1. Cu2HgSnSe2Te2 [C2]: LDA density of electronic states g(E) within roughly 0.4 eV on either side of the Fermi level 0.161 states/eV per atom
2. ordered Si0.5Ge0.125Sn0.375 [Amm2]: MACE-MPA-0 (machine-learned potential) bulk modulus B0 61 GPa
3. Ag7TaO6 [R3]: r2SCAN harmonic mean of the directional hole effective masses 1.667 m_0
4. TaAgAl [Imma]: MACE-MPA-0 (machine-learned potential) highest Γ-point phonon frequency of the simulation cell 409.0 cm-1
5. ordered Mg0.5Zn0.25Cd0.25Se [Cm], +3% biaxial strain in the (010) plane: PBEsol lowest zone-center optical phonon frequency (negative if imaginary) 45.06 cm-1
6. HfV3P2 [I4mm], -0.75% biaxial strain in the (110) plane: r2SCAN lattice constant a 3.545 angstrom, lattice constant c 13.17 angstrom, volumetric mass density 7.892 g/cm³, mean distance to the closest neighbouring atom 2.489 angstrom, minimum first-shell coordination distance d_min of Hf 2.497 angstrom, longest Hf bond length in the first coordination shell 2.593 angstrom
7. RbMg4P2As [P4/mmm], +3.6% uniaxial strain along [100]: PBEsol cell volume per atom 25.2 Å^3/atom
8. Sc4InAlN6 [Amm2]: TM (remark: doubtful) harmonic mean of the directional hole effective masses 0.348 m_0
9. BaPtS6 [P-1]: vdW-DF-cx (remark: doubtful) me* 0.93 m_0
10. Ti10CdIn [C2/m]: r2SCAN cell volume per atom 17.7 Å^3/atom
11. ordered Hg0.75Zn0.25Se0.5Te0.5 [R3m]: BLYP (remark: doubtful: it includes the strain energy of another functional's geometry) formation energy from the elements -0.12 eV/atom
12. WCuAl [P3_112]: SevenNet-l3i5 (machine-learned potential) elastic tensor component C44 45.89 GPa, Poisson's ratio νH in the Hill approximation 0.419, speed of sound (longitudinal, polycrystalline) 4.719 km/s, S-wave velocity of the polycrystalline material 1.758 km/s, Debye temperature (elastic) 244.3 K
13. Sc3AlO6 [P-3m1]: PBEsol me* 0.78 m_0
14. HfGaAl [Imma]: LDA cell volume per atom 16.0 Å^3/atom
15. HfCo3B [Pm-3m]: PBEsol+DMFT maximum long-time d-shell magnetic moment in the paramagnetic phase 0.081 μB, highest instantaneous on-site magnetic moment of the d electrons 1.395 μB, quasiparticle mass enhancement 1.398
16. Ge2SiN4 [Fd-3m]: HSE06 theoretical energy gap 3.05 eV
17. LiIrSe2 [R-3m], +3% biaxial strain in the (11-20) plane: PET-OMAD-S (machine-learned potential) E_strain 9.055 meV/atom, average in-plane stress (σxx + σyy)/2 (tensile > 0) 2.728 GPa
18. La2PSe [P4/mmm]: LDA (remark: without LO-TO splitting) highest phonon wavenumber at q = 0 (without LO–TO splitting) 233 cm-1
19. rock-salt CaO [Fm-3m], -0.8% uniaxial strain along [110]: rigid-ion Morse (force field) cell volume per atom 13.6 Å^3/atom; vs lab value: unstrained CaO (Fm-3m): volume 13.94 Å³/atom (298 K, diffraction)
20. merenskyite (PdTe2): r2SCAN cell volume per atom 25.1 Å^3/atom; vs lab value: volume 23.90 Å³/atom (113 K, diffraction)
21. Y2LuGaO [P4/mmm], at 15 GPa: r2SCAN cell volume per atom 17.7 Å^3/atom
22. Be3Zn3S5Se [P3m1], +1% biaxial strain in the (0001) plane: r2SCAN εzz (z normal to the (0001) plane) -0.475 %
23. Ti2MoZr6N3 [C2/m], -1% uniaxial strain along [010]: r2SCAN (remark: without LO-TO splitting) highest phonon wavenumber at q = 0 (without LO–TO splitting) 680 cm-1
24. Ti4MoIr3 [I4/mmm]: PBEsol formation energy from the elements -0.79 eV/atom
25. ordered Hg0.125Cd0.125Zn0.75Se [P-42m]: HSE06 volumetric mass density 5.646 g/cm³, mean distance to the closest neighbouring atom 2.501 angstrom, lattice constant a 5.815 angstrom, lattice constant c 11.63 angstrom, average distance from the Hg site to its 4 nearest neighbors 2.639 angstrom
26. TiS2 [R3m]: r2SCAN+D3(BJ) volumetric mass density 3.237 g/cm³, mean distance to the closest neighbouring atom 2.433 angstrom, lattice constant a 3.329 angstrom, lattice constant c 17.96 angstrom, average distance from the S site to its 3 nearest neighbors 2.434 angstrom; vs lab value: TiS2 (P-3m1): density 3.22 g/cm³ (293 K)
27. SrMg2Y [Fm-3m]: HSE06 bulk modulus B0 31 GPa
28. Ti2Sn [P6_3/mmc], at 4 GPa: r2SCAN cell volume per atom 17.6 Å^3/atom; vs lab value: Ti2Sn (P63/mmc) at ambient pressure: volume 17.81 Å³/atom (diffraction)
29. chalcopyrite ZnSnN2: SevenNet-l3i5+D3(BJ) (machine-learned potential) cell volume per atom 13.6 Å^3/atom
30. SrSeF6 [C2/m]: AM05 (remark: doubtful) harmonic mean of the directional hole effective masses 1.402 m_0
31. ZnPtAl5 [P4/mmm]: MACE-MPA-0 (machine-learned potential) polycrystalline shear modulus in the Voigt-Reuss-Hill approximation 17.35 GPa, polycrystalline Young's modulus (Hill) 48.99 GPa, elastic tensor component C11 129.8 GPa, elastic tensor component C12 71.39 GPa, elastic tensor component C13 76.36 GPa, elastic tensor component C33 129.6 GPa
32. RbIrSe2 [R-3m]: r2SCAN+rVV10 cell volume per atom 23.8 Å^3/atom